DFT results

In experiments on Nb (Im-3m), the volume is 18.07 Å³/atom (diffraction). When niobium (Nb) is calculated with GGA-PBEsol, the volume is 17.5 Å³ per atom. We ran PBE+D3(BJ) on AlTaSe4 [P-6m2, hexagonal] (remark: doubtful) and found that its density of states within about 0.4 eV of the Fermi level is 0.686 states/eV per atom. We ran GGA-PBE on Sc2Mn9Co3P7 [Pm, monoclinic] and found that its energy of formation is -0.75 eV per atom. We ran GGA-PBEsol on sodium antimonite (NaSbO2) [P4mm, tetragonal] ((110)-plane biaxial strain: +2%) and found that its energy relative to the unstrained cell is 4.084 meV/atom. We ran r²SCAN+rVV10 on a freestanding sheet of ordered GeS0.5Se0.5 (remark: doubtful: it relaxed to a cell whose proportions differ from the given one's by over 8%) and found that its electron affinity is 3.39 eV. When TaVN2 [P-6, hexagonal] (+1.5% strain applied along the [0001] axis) is calculated with SevenNet-0 (machine-learned potential), the volume is 10.6 Å³ per atom. We ran SevenNet-0 (machine-learned potential) on InCuO [Pma2, orthorhombic] (at p = 4 GPa) and found that its volume is 15.2 Å³ per atom. When GeSiN2O [Cm, monoclinic] (+3% strain applied along the [010] axis) is calculated with GGA-PBE, the lattice constant a is 5.615 Å, the lattice constant b is 9.442 Å, the lattice constant c is 5.014 Å, the density is 3.617 g/cm³, the mean distance to the nearest neighbour is 1.730 Å and the shortest distance from Si to its first shell of neighbours is 1.662 Å. We ran GGA-PBEsol on Pb2RuSnO6 [P4/mmm, tetragonal] (remark: doubtful: it includes the strain energy of another functional's geometry) and found that its energy of formation is -1.27 eV per atom. We ran WC on ZrSi3O8 [R3m, rhombohedral] (at p = 1.5 GPa) and found that its volume is 19.9 Å³ per atom. When ZrBeSi [P6_3/mmc, hexagonal] is calculated with SCAN (remark: without LO-TO splitting), the top optical phonon is 674 cm⁻¹. We ran optB88-vdW on ScV2N2Br [P-6m2, hexagonal] (+4.5% strain along [1-100], no Poisson relaxation) and found that its density of states within about 0.2 eV of the Fermi level is 0.893 states/eV per atom, its energy relative to the unstrained cell is 19.91 meV/atom and its uniaxial stress, positive in tension is 10.18 GPa. We ran rev-vdW-DF2 on Li4Pd2AgAl [R-3m, rhombohedral] and found that its density of states within about 0.2 eV of the Fermi level is 0.317 states/eV per atom. We ran DFT-LDA on Sr2CaTi3O9 [Cmmm, orthorhombic] (+2% strain applied along the [010] axis) and found that its volume is 11.5 Å³ per atom. When BiVS4 [P-6m2, hexagonal] (magnetic moments reversed on every other (10-10) plane) is calculated with PBE+D3(BJ), the net moment is 0.00 μB per atom. When ordered In0.25Ga0.25Al0.5P [R3m, rhombohedral] ((0001)-plane biaxial strain: -2%) is calculated with GGA-PBEsol, the volume is 20.9 Å³ per atom. When SnCd2Se2Te [P3m1, trigonal] is calculated with GGA-PBEsol, the calculated band gap is 0.00 eV. We ran SCAN on gold(I) chloride (AuCl) [P6_3/mmc, hexagonal] (remark: doubtful: it relaxed to a cell whose proportions differ from the given one's by over 8%) and found that its volume is 26.3 Å³ per atom. We ran PET-OMAD-S (machine-learned potential) on Pb2SnTiO6 [R3m, rhombohedral] ((0001)-plane biaxial strain: -1%) and found that its volume is 12.8 Å³ per atom. When Ba3Zr2TiO9 [P4/mmm, tetragonal] is calculated with rigid-ion Morse (force field), the elastic constant C44 is 94.16 GPa, the Poisson's ratio (Hill average) is 0.255, the longitudinal speed of sound in a polycrystal is 7.115 km/s, the transverse speed of sound in a polycrystal is 4.082 km/s and the elastic Debye temperature is 558.0 K. We ran GGA-PBE on Ba2SrTi3O9 [Cmmm] (remark: doubtful: it includes the strain energy of another functional's geometry) and found that its energy of formation is -3.09 eV per atom. When a freestanding sheet of CdPb5O6 is calculated with PW91 (remark: doubtful), the ionization potential is 4.61 eV. When ordered Mg0.5Zn0.5Se [P3m1, trigonal] (ordering with P3m1 symmetry, 38% of pairs unlike) is calculated with GGA-PBE, the energy of formation is -0.97 eV per atom. When BaCdBiF [P4/nmm] (+2% uniaxial strain along [001]) is calculated with r²SCAN, the volume is 27.2 Å³ per atom.